{"formula": "orthorhombic Sb4Se3Te3", "sg": "Immm, No. 71", "case": "(001) slab, 10.8 Å thick film", "xc": "HLE17", "remark": "doubtful", "average DOS within approximately ±0.2 eV of the Fermi level [states/eV per atom]": 0.351}
{"formula": "Zn2SSe", "sg": "Cm", "case": "neutral Se-on-S antisite (site 2 of 4), 32-atom cell", "xc": "HSE", "calculated widest DOS gap near the Fermi level EF [eV]": 2.699, "calculated HOMO-LUMO gap [eV]": 2.699}
{"formula": "monoclinic TiSe2O6", "sg": "P2_1/c, No. 14", "xc": "MS2", "remark": "doubtful: it includes the strain energy of another functional's geometry", "heat of formation [eV per atom]": -1.56}
{"formula": "trigonal BaY2S3", "sg": "P-3m1, No. 164", "case": "Br atom occupying a S lattice site (next to 3 Ba and 3 Y), 8.33% Br substitution", "xc": "optB88-vdW", "average DOS within approximately ±0.4 eV of the Fermi level [states/eV per atom]": 0.398}
{"formula": "cubic Rb2KCoH6", "sg": "Fm-3m, No. 225", "case": "(110) slab, 8.8 Å thick film", "xc": "HISS", "valence band maximum below the vacuum level [eV]": 5.27}
{"formula": "tetragonal CaWO4 (calcium tungsten oxide)", "sg": "I4_1/amd, No. 141", "xc": "HISS", "calculated smallest valence-to-conduction band gap at the same k-point [eV]": 6.920}
{"formula": "rhombohedral Ca4RhAg3", "sg": "R-3m, No. 166", "xc": "r²SCAN", "heat of formation [eV per atom]": -0.30}
{"formula": "monoclinic Ga4SiO8", "sg": "C2/m, No. 12", "case": "(001) slab, 15.1 Å thick film", "xc": "MACE-MPA-0 (machine-learned potential)", "surface energy per unit area [J m⁻²]": 1.20}
{"formula": "tetragonal Ra2TeF2", "sg": "I4/mmm, No. 139", "xc": "r²SCAN", "mean atomic volume [Å3/atom]": 29.3}
{"formula": "tetragonal MgSc3Ir2", "sg": "P4/mmm, No. 123", "case": "Cd atom occupying a Mg lattice site, 1 in every 4 substituted", "xc": "HSE", "average DOS within approximately ±0.4 eV of the Fermi level [states/eV per atom]": 0.317}
{"formula": "trigonal AuAgCuIn", "sg": "P3m1, No. 156", "case": "(11-20) slab, 7.5 Å thick film", "xc": "r²SCAN", "work function Φ [eV]": 4.35}
{"formula": "tetragonal Mg3Hg2Se5", "sg": "I-4m2, No. 119", "case": "(100) slab, 6.4 Å thick film", "xc": "HISS", "CBM depth below vacuum [eV]": 3.84}
{"formula": "triclinic Lu5ScIrO12", "sg": "P1, No. 1", "xc": "GGA-PBEsol", "magnetic moment per atom [μ_B/atom]": 0.16}
{"formula": "cubic Mo (molybdenum)", "sg": "Im-3m, No. 229", "xc": "r²SCAN", "length of lattice vector a [angstrom]": 3.151, "theoretical density [g/cc]": 10.19, "⟨dNN⟩ [angstrom]": 2.729, "Mo–neighbour distance averaged over the 8 closest atoms [angstrom]": 2.729, "experimental value": "a = 3.147 Å (body-centred cubic), density 10.24 g/cm³ (bcc, 293 K)"}
{"formula": "Zr5NbC5", "sg": "C2/m", "xc": "SevenNet-0 (machine-learned potential)", "heat of formation [eV per atom]": -0.74}
{"formula": "monoclinic HfTiVS4Te2", "sg": "Cm, No. 8", "xc": "r²SCAN+D3(BJ)", "Hf–neighbour distance averaged over the 3 closest atoms [angstrom]": 2.423, "Ti–neighbour distance averaged over the 3 closest atoms [angstrom]": 2.333}
{"formula": "orthorhombic SrMgH4", "sg": "Cmc2_1, No. 36", "case": "Ba atom occupying a Sr lattice site, 1 in every 8 substituted", "xc": "HSE", "calculated widest DOS gap near the Fermi level EF [eV]": 3.675, "calculated HOMO-LUMO gap [eV]": 3.675}
{"formula": "stannite CZGS", "case": "Sc atom occupying a Cu lattice site, 1 in every 8 substituted", "xc": "GGA-PBEsol", "energy of substitution [eV]": -1.04}
{"formula": "β-germanium(IV) nitride", "case": "Ni atom occupying a Ge lattice site, 1 in every 18 substituted", "xc": "vdW-DF-cx", "remark": "doubtful: it includes the strain energy of another functional's geometry", "energy of substitution [eV]": 3.48}
{"formula": "hexagonal Cs2NaAs", "sg": "P6_3/mmc, No. 194", "xc": "GGA-PBEsol", "remark": "doubtful: it relaxed to a cell whose proportions differ from the given one's by over 8%", "Debye temperature from elastic constants [K]": 132.2}
{"formula": "hexagonal ScTiSnN", "sg": "P6_3mc, No. 186", "case": "(10-10) slab, 13.7 Å thick film", "xc": "GGA-PBEsol", "average DOS within approximately ±0.2 eV of the Fermi level [states/eV per atom]": 0.704}
{"formula": "monoclinic BaAgAsTe3", "sg": "P2_1/m, No. 11", "case": "(110) slab, 11.6 Å thick film", "xc": "GGA-PBEsol", "valence band maximum below the vacuum level [eV]": 4.18}
{"formula": "trigonal Sr3Ta2TiO9", "sg": "P-3m1, No. 164", "case": "neutral Ti antisite on the Sr site (site 2 of 2), 45-atom simulation cell, with respect to the elemental phases", "xc": "GGA-PBEsol", "formation energy [eV]": 3.87}
{"formula": "orthorhombic TaO2F (tantalum dioxyfluoride)", "sg": "Imma, No. 74", "case": "Hf atom occupying a Ta lattice site, 1 in every 8 substituted", "xc": "r²SCAN", "remark": "doubtful", "total spin moment per cell [μ_B]": 0.335, "maximum local spin moment [μ_B]": 0.046}
{"formula": "rhombohedral Nb2WTiC4", "sg": "R3m, No. 160", "xc": "GGA-PBEsol", "average DOS within approximately ±0.4 eV of the Fermi level [states/eV per atom]": 0.352}
{"formula": "tetragonal V3Cr2", "sg": "I4/mmm, No. 139", "case": "(001) slab, 7.3 Å thick film", "xc": "optB86b-vdW", "calculated band gap [eV]": 0.00}
{"formula": "LiScI4", "sg": "C2/m", "case": "sheet, 1 layer", "xc": "HSE06+D3", "valence band maximum below the vacuum level [eV]": 6.77}
{"formula": "tetragonal Ba2SrCa", "sg": "P4mm, No. 99", "case": "Mg atom occupying a Ba lattice site (next to 8 Ba, 4 Ca and 2 Sr), 1 in every 16 substituted", "xc": "GGA-PBEsol", "energy of substitution [eV]": 0.30}
{"formula": "trigonal HfZrTiS6", "sg": "P3m1, No. 156", "xc": "r²SCAN+D3(BJ)", "length of lattice vector a [angstrom]": 3.582, "cell length c [angstrom]": 17.39}
{"formula": "Ta2W2Mo", "sg": "R-3m", "case": "(11-20) surface, 9.0 Å film", "xc": "r²SCAN+SOC", "work function Φ [eV]": 4.76}
{"formula": "A15 triniobium aluminide", "xc": "vdW-DF3-opt1", "average DOS within approximately ±0.4 eV of the Fermi level [states/eV per atom]": 1.257}
{"formula": "LaNiCuSi2", "case": "thin (100)-oriented layer, ~8 Å thick, indexed on the ordered crystal's axes, outermost Cu replaced by Au", "xc": "GGA-PBEsol", "average DOS within approximately ±0.2 eV of the Fermi level [states/eV per atom]": 0.625}